rhombohedral PdPtF6 in R-3 was studied in r²SCAN, where its heat of formation equals -1.5 eV atom⁻¹.
orthorhombic Na4CdP2 in I212121 was studied in HSE, where its calculated minimum direct band gap equals 1.11 eV.
Within r²SCAN, tetragonal GaAlBi2 in P-4m2 is found to have a heat of formation of 0.0 eV atom⁻¹.
Within r²SCAN, Al6O3N4 in P63/mmc is found to have a modulus of elasticity in shear of 121 GPa and a Young modulus of 306 GPa.
Within PBEsol, with HSE06's band energies, tetragonal CdZnTe2 in P-4m2 (carriers: holes) is found to have a percentage of hole resistivity due to acoustic phonon scattering (rounded to the nearest 5%) of 5 % and a density of states effective mass m*d of holes from HSE06 bands of 0.38 m_e.
monoclinic CrTaO4 in P2/m was studied in r2SCAN+U, where its volume equals 12 Å^3/atom.
spinel Ni2GeO4 was studied in r2SCAN+U, where its heat of formation equals -1.6 eV atom⁻¹.
Within r²SCAN, FeCo2Ni3 in Cmmm is found to have a magnetization M of 1.5 μ_B/atom.
cubic Ta3V3C in Fd-3m was studied in r2SCAN, intrinsic part, bands filled at 300 K, where its SHC for spin along the spin-current direction (r2SCAN) equals 0 ħ/e S/cm and its intrinsic spin Hall conductivity calculated with r²SCAN equals -376 ħ/e S/cm.
Within r²SCAN, tetragonal HfZrPt2Ge2 in P-4m2 is found to have a volume of 19 Å^3/atom.
orthorhombic ZnZr6S4 in Cmcm was studied in r²SCAN, where its average interband ε2 from 800 to 2500 nm equals 42.2, its spectrally averaged (700–1350 nm) volume-normalised absorption of a small nanosphere in water equals 5.1 μm² per μm³ and its spectrally averaged (400–700 nm) volume-normalised absorption of a small nanosphere in water equals 19.9 μm² per μm³.
tetragonal BaLaFeO4 in I4mm was studied in HSE06 with independent particles, at long wavelengths, where its long-wavelength birefringence in the independent-particle approximation with HSE06 bands equals 0.037 and its static refractive index (HSE06, independent-particle approximation) equals 2.09.
PmPt2B2C in I4/mmm was studied in linear response in r2SCAN, where its electron-phonon coupling constant λ equals 1.03.
hexagonal NaCuGe2Te3 in P63mc was studied in HSEsol, where its volume equals 25 Å^3/atom.
monoclinic RuSb2Te in P21/c was studied in r²SCAN, where its heat of formation equals -0.3 eV atom⁻¹.
Within r²SCAN, cubic PdPtBe4 in F-43m is found to have a volume of 10 Å^3/atom.
monoclinic Zn9Ga4Te11 in Pm was studied in r2SCAN+rVV10, where its formation energy with respect to competing phases equals 23 meV atom⁻¹.
chalcopyrite AgGaTe2 was studied in r²SCAN, where its calculated Eg equals 0.7 eV. Experimentally, AgGaTe2 (I-42d) has a band gap of 1.15 eV.
Within r2SCAN+rVV10, a (0001)-oriented trigonal K3C4S surface in P-3m1 is found to have a work function of 2.7 eV.
orthorhombic RaRuO4 in Pnma was studied in r²SCAN, where its D_calc equals 6.22 g/cm3, its formation energy with respect to competing phases equals -2 meV atom⁻¹ and its cohesive energy (E_coh) equals 4.96 eV atom⁻¹.
a (100)-oriented monoclinic La4GeI5 surface in C2/m was studied in r2SCAN+rVV10, where its surface energy equals 0.2 J m⁻².
Within GGA-PBEsol, a (10-17)-oriented rhombohedral Fe4CoAlSi4 surface in R3m is found to have a surface energy of 2.3 J m⁻².
Within r²SCAN, tetragonal Tl2GaGe2Si2BO12 in I41 is found to have a modulus of elasticity in shear of 29 GPa and a Young modulus of 75 GPa.
Within r²SCAN, trigonal Mg2Mn(CN2)3 in P-3m1 is found to have a heat of formation of -0.6 eV atom⁻¹.